Computed values

formula, symmetry, measured, functional, volume [Å³ per atom]
Y7Mg3Ru4Cl2, #99, -, r2SCAN+rVV10, 22.6
InGaO3, #148, InGaO3 (P63/mmc): volume = 11.42 Å³/atom (diffraction), r2SCAN, 11.1
Li2MnZr2Br12, #162, -, r2SCAN+rVV10, 28.2
Ba5Zr2O9, P2/c, -, r2SCAN, 17.7